DFT results

r2SCAN run on BrCa₂N₂ in C2/c, monoclinic finished: volume per atom = 18.1 Å^3/atom
PBEsol run on MoN (molybdenum mononitride) in P6₃/mmc, hexagonal finished: volume per atom = 9.8 Å^3/atom; vs experimental value: MoN (P63mc): volume 10.01 Å³/atom (diffraction)
PBEsol run on Ti4AuC2As in P-6m2 finished: volume per atom = 13.3 Å^3/atom
r2SCAN run on Au₄LuO₈Y in I4̄, tetragonal finished: volume per atom = 12.7 Å^3/atom
PET-MAD-S 1.6 (machine-learned potential) run on TiSeO in P31 finished: volume per atom = 24.3 Å^3/atom
r2SCAN+D3(BJ) run on C2H4Se2 in Pna21 finished: volume per atom = 15.2 Å^3/atom
GFN1-xTB (tight binding) run on ordered In₀.₅Al₀.₅P₀.₅As₀.₅ in P3m1, trigonal, -1.5% uniaxial strain along [1-100] finished: volume per atom = 23.4 Å^3/atom
r2SCAN run on HgMn₃S₄ in Pmm2, orthorhombic (remark: not the ground state) finished: volume per atom = 23.2 Å^3/atom
PBEsol run on N₅NbTi₄ in I4/mmm, tetragonal finished: volume per atom = 9.6 Å^3/atom
PBE+U run on CaFe2O4-type BaGd₂O₄ finished: volume per atom = 16.5 Å^3/atom
PBEsol run on YCuZnGe2 in I4mm finished: volume per atom = 17.5 Å^3/atom
PET-MAD-S 1.6 (machine-learned potential) run on ordered GeS₀.₇₅Te₀.₂₅ in Amm2, orthorhombic finished: volume per atom = 22.6 Å^3/atom
PET-OMat-S (machine-learned potential) run on Bi₂MoO₆ in Aea2, orthorhombic finished: volume per atom = 14.6 Å^3/atom; vs experimental value: Bi2MoO6 (Pca21): volume 13.62 Å³/atom (diffraction)
PET-OMat-S (machine-learned potential) run on GePtSiTi in P4mm, tetragonal finished: volume per atom = 15.6 Å^3/atom
SevenNet-0 (machine-learned potential) run on C₂N₃Ti₅ in Immm, orthorhombic, +3% biaxial strain in the (001) plane finished: volume per atom = 10.2 Å^3/atom
PET-MAD-S 1.6 (machine-learned potential) run on W2MoSiC4 in P3m1, P3m1 order with 10% unlike pairs finished: volume per atom = 12.0 Å^3/atom